DFT results

erlichmanite (OsS$_{2}$); optB88-vdW; unit-cell edge length a: 5.690 Å; vs experiment: a = 5.62 Å (pyrite type)
B33 ZrNi [Cmcm, no. 63]; vdW-DF-cx; unit-cell edge length a: 3.267 Å; length of lattice vector b: 9.887 Å; lattice constant c: 4.023 Å; vs experiment: a = 3.268, b = 9.937, c = 4.101 Å (diffraction, on the paper's own axes)